Calculations on tetragonal MgZn3S4 [P-4m2] (on the lattice of CdZn3S4) with GW (G0W0 from r²SCAN) yield a calculated Eg (direct) of 3.787 eV. Measurements on Zn0.75Mg0.25S (alloy, P63mc) find a band gap of 3.95 eV (film, 300 K, optical transmission).
Calculations on trigonal PbZnSeTe [P3m1] with BLYP yield an electron effective mass m* of 0.27 m₀.
With DFT-PBEsol, we obtain for ReNi8 [I4/mmm] (remark: without LO-TO splitting) an ω_max(Γ) of 301 cm-1.
Calculations on rhombohedral Al5N2P2Sb [R3m] (+2.25% uniaxial strain along [11-20], other dimensions held) with DFT-r2SCAN yield a lowest optical phonon frequency at Γ (imaginary shown as negative) of 53.20 cm-1.
With PET-OMat-S (machine-learned potential), we obtain for AuInTe4 [C2/m] a lowest optical phonon frequency at Γ (imaginary shown as negative) of 37.35 cm-1.
With DFT-HSE06, we obtain for CsCl-type VRu (+1.5% biaxial strain in the (110) plane) a DOS within ~0.2 eV of EF of 1.147 states/eV per atom, an average electron speed at the Fermi level of 4.062 10⁵ m/s, a strain energy Es of 3.311 meV atom⁻¹ and an average in-plane normal stress (+ tensile, − compressive) of 3.837 GPa.
Calculations on tetragonal AgScSe2 [I-42d] with DFT-PBEsol (remark: without LO-TO splitting) yield an ω_max(Γ) of 280 cm-1.
With DFT-PBEsol, we obtain for cubic Y2Ir6B [Fm-3m] a ΔHf of -0.63 eV/atom.